Simulation summary

GeO2, (001) thin film, thickness ≈ 9 Å, Te substituted for the outermost O
functional: r²SCAN
calculated band gap: 0.00 eV

4H-SnS2 [P63mc], isolated sheet, 2 layers thick
functional: HSE06@PBE
calculated band gap: 2.23 eV
observed: bulk SnS2 (4-layer polytype, P63mc): band gap = 2.22 eV (optical absorption)

NaLiNb2O6 [R3], neutral native Na interstitial (Na_i), 40-atom supercell, elemental reference states
functional: PW91
remark: doubtful: it includes the strain energy of another functional's geometry
formation energy: 0.60 eV

RbLi2H3 [P-3m1], (11-20)-oriented surface, 6.7 Å thick layer
functional: PBE
remark: doubtful: the cells may differ in a second way, such as a distortion that only some of them made, so their differences needn't come from the stated change
distance between the film's outermost nuclei: 7.716 Å
shortest distance between two atoms: 1.950 Å